First-principles data

1. Ge7Si5 [P3m1], -3% (10-10) biaxial strain: Tersoff (force field) V/N 20.6 Å3/atom
2. tantalum(V) oxide [Cmmm]: LAK calculated minimum vertical band gap 3.557 eV; vs measured: Ta2O5 (Amm2): band gap 4.0 eV (powder, diffuse reflectance)
3. Pb4S3Se [P2/c]: SevenNet-l3i5 (machine-learned potential) bulk modulus B 51 GPa
4. Ga3Sc2BiN6 [P3m1]: PET-MAD-S 1.6 (machine-learned potential) V/N 11.1 Å3/atom
5. Cd2Hg2S3Se [P3m1]: PET-OMat-S (machine-learned potential) enthalpy of formation -0.38 eV atom⁻¹
6. CdSnO2 [P4mm], pressurized to 3 GPa: PBE+D3(BJ) lattice parameter along the a axis 3.931 Å, unit-cell parameter c 4.058 Å, density 6.968 g cm⁻³, average nearest-neighbor distance ⟨dNN⟩ 2.206 Å, shortest O–neighbor distance in the first coordination shell 2.193 Å, maximum first-shell O–neighbour separation r_max 2.244 Å
7. W2Pb6O10Br3Cl [Amm2], -1% uniaxial strain parallel to [001]: PBE maximum first-shell W–neighbour separation r_max 1.939 Å, mean lateral strain ε_lat 0.235 %
8. Cu3InO2 [R-3m], +1.6% (0001) biaxial strain: PBEsol strain along the (0001) plane normal -1.942 %